Calculated properties

DFT (PBEsol) predicts that a neutral Sr vacancy (9-fold site) in Sr5Au2Ga [Fmmm] (32-atom cell) (remark: doubtful: it relaxed to a cell whose proportions differ from the given one's by over 8%) has a density of states within about 0.4 eV of the Fermi level of 0.741 states/eV per atom. DFT (PBEsol) gives DyNi2P2 [I4/mmm] a spin polarisation near the Fermi level of -73.89 % and a largest spin moment on one atom of 4.714 μB. r2SCAN+D3(BJ)-ATM gives a two-dimensional crystal of ZrReSe₄ a density of states within about 0.4 eV of the Fermi level of 0.467 states/eV per atom. r2SCAN+rVV10 gives the (101̄0) face of rhombohedral LaRh₂NiGa₄ [R3̄m, no. 166] (6.0 Å slab) (remark: doubtful: it includes the strain energy of another functional's geometry) a surface energy of 1.78 J/m². r2SCANh predicts that Y2Sc3InN6 [Pm] has a calculated widest gap near the Fermi level of 1.457 eV and a calculated gap between filled and empty levels of 1.457 eV. DFT (LDA) gives the (010) face of monoclinic MgAg₅Ga₆ [C2/m, no. 12] (4.4 Å slab) (remark: doubtful: it includes the strain energy of another functional's geometry) a surface energy of 1.11 J/m². DFT (r2SCAN) predicts that a neutral Te-on-Sc antisite (next to 1 As, 2 Ge and 3 Te) in triclinic Sc₆GeAs₂Te₃ [P1̄, no. 2] (36-atom host supercell, chemical potentials taken from the elemental phases) has a formation energy of 3.57 eV. DFT (PBEsol) gives the (100) face of tetragonal FeCoNi₃ [I4mm, no. 107] (7.4 Å slab) a density of states within about 0.2 eV of the Fermi level of 1.331 states/eV per atom, a spin polarisation near the Fermi level of -73.10 % and a largest spin moment on one atom of 2.844 μB. DFT (LDA) predicts that rhombohedral Ti₂AlC [R3m, no. 160] has a density of states within about 0.2 eV of the Fermi level of 0.362 states/eV per atom and a mean Fermi velocity of 4.040 10⁵ m/s. DFT (r2SCAN) predicts that the (112̄0) face of hexagonal GdGa₂ [P6/mmm, no. 191] (4.2 Å slab) has a work function of 4.06 eV. DFT (r2SCAN) predicts that a neutral C vacancy (next to 6 Zr) in ScZrSnC [P-3m1] (32-atom cell, from the pure elements) has a formation energy of 3.36 eV. DFT (PBEsol) predicts that TiPdNiGa [F-43m] has a lowest optical phonon at the zone centre (negative if imaginary) of 91.26 cm⁻¹. DFT (PBEsol) gives the (110) face of tetragonal MgY₂Sc [P4mm, no. 99] (12.4 Å slab) a work function of 3.22 eV. DFT (LDA) gives the (110) face of monoclinic Ti₈C₃N₂ [C2/m, no. 12] (10.2 Å slab) (remark: doubtful: it includes the strain energy of another functional's geometry) a surface energy of 2.79 J/m². hybrid DFT (HSE06) gives S substituting for Se (site 2 of 8) in V9Se8 [P1] (1 in 16) a substitution energy of -0.63 eV. DFT (r2SCAN) gives a neutral Zn vacancy defect (4-fold site) in tetragonal Sr₂Au₄Zn₃Ga [P4̄m2, no. 115] (30-site supercell) a mean outward shift of the defect site's first shell of neighbours of -0.001 Å and a largest shift of a host atom of 0.105 Å. r2SCAN+D3(BJ) predicts that a neutral Ba vacancy defect in orthorhombic BaO₈Cl₂ [Fddd, no. 70] (44-site supercell) has a calculated widest gap near the Fermi level of 6.713 eV and a calculated gap between filled and empty levels of 0.000 eV. DFT (PBEsol) gives the (110) surface of Fe5CoPt4 [Pmmm] (4.3 Å film) a mean distance to the nearest neighbour of 2.484 Å, a distance between the film's outermost nuclei of 2.459 Å and a shortest distance between two atoms of 2.333 Å. DFT (LDA) gives a neutral Ga-on-As antisite (site 4 of 7) in triclinic ordered In₀.₈₇₅Ga₀.₁₂₅P₀.₁₂₅As₀.₈₇₅ [P1, no. 1] (32-atom host supercell, chemical potentials taken from the elemental phases) (remark: doubtful: it includes the strain energy of another functional's geometry) a formation energy of 1.53 eV. hybrid DFT (HSE06) gives a neutral Si vacancy defect in tetragonal SrZn₂GeSi [I4mm, no. 107] (25-site supercell) a density of states within about 0.4 eV of the Fermi level of 0.182 states/eV per atom. DFT (r2SCAN) gives a Zn substitutional on Al (next to 8 Al, 4 Co, 1 Cu and 1 Ru) in tetragonal RuCo₃CuAl₃ [P4mm, no. 99] (1-in-12 replacement) a density of states within about 0.4 eV of the Fermi level of 0.608 states/eV per atom, a spin polarisation near the Fermi level of -43.52 %, a net spin moment of the cell of 17.5 μB and a largest spin moment on one atom of 2.001 μB. r2SCAN+rVV10 predicts that the (100) face of orthorhombic Ca₂PtO₄ [Pbam, no. 55] (5.7 Å slab) has a surface energy of 2.16 J/m². r2SCAN+rVV10 predicts that a neutral Li interstitial in Pt5S4Se6 [P3m1] (60-atom cell, from the pure elements) has a formation energy of -1.14 eV. optB88-vdW predicts that a Sr substitutional on Ba in hexagonal ordered BaZnSi₀.₅Sn₀.₅ [P6̄m2, no. 187] (1-in-8 replacement) has a density of states within about 0.4 eV of the Fermi level of 0.383 states/eV per atom. DFT (PBEsol) predicts that tetragonal PbGe₃Te₁₂ [I4/mmm, no. 139] (remark: doubtful: the cell and its end members may not have kept one structure) has an energy of mixing from PbTe3 and GeTe3 in the P4/mmm structure of -0.911 meV/atom. hybrid DFT (HSE06) gives Ba substituting for Ca in CaF2 [Fm-3m] (25% Ba) a lattice constant a of 5.669 Å, a mean distance from the doped site to its 8 nearest neighbours of 2.576 Å and a change in volume per atom of 11.44 %. SevenNet-l3i5 (machine-learned potential) predicts that the (100) face of orthorhombic Cd₂HgS₂Se [Cmc2₁, no. 36] (18.9 Å slab) has a surface energy of 0.29 J/m². mBEEF predicts that a neutral Mo vacancy (site 1 of 5) in WMo11 [Immm] (24-atom cell, W-rich) (remark: doubtful: it includes the strain energy of another functional's geometry) has a formation energy of 3.45 eV. hybrid DFT (HSE06) gives orthorhombic IrAsTe [Pca2₁, no. 29] a calculated band gap of 1.36 eV. DFT (r2SCAN) gives a neutral O vacancy defect in rhombohedral Ba₄NiO₆ [R3̄c, no. 167] (44-site supercell) a net spin moment of the cell of 2 μB and a largest spin moment on one atom of 0.793 μB. Measurements on undoped Li3TaO4 (C2/c) find a smallest direct gap of 4.85 eV (diffuse reflectance). hybrid DFT (HSE06) predicts that a Se substitutional on O (site 4 of 4) in beta-Li₃TaO₄ [C2/c, no. 15] (1-in-16 replacement) has a calculated widest gap near the Fermi level of 3.778 eV and a calculated gap between filled and empty levels of 3.778 eV. DFT (r2SCAN) gives tetragonal InSnBi [I4mm, no. 107] a density of states within about 0.2 eV of the Fermi level of 0.511 states/eV per atom and a mean Fermi velocity of 10.64 10⁵ m/s.